r2SCAN meta-GGA run on HfZrN2 [P63/mmc] finished: bulk modulus B = 269 GPa
r2SCAN meta-GGA run on B2 TiCo [Pm-3m], no spin finished: bulk modulus B = 195 GPa; vs experimental value: TiCo (Pm-3m): bulk modulus = 154 GPa
r²SCAN+rVV10 run on Ca2MgSnTe4 [R-3m] finished: bulk modulus B = 45 GPa
r²SCAN+U run on NiSnF4 [P-1] finished: bulk modulus B = 38 GPa